Calculated properties

As measured, CuAl2 (I4/mcm) has a volume of 14.96 Å³/atom (diffraction). PBEsol gives CuAl2 in P2/m a mean atomic volume of 14.1 Å³ per atom.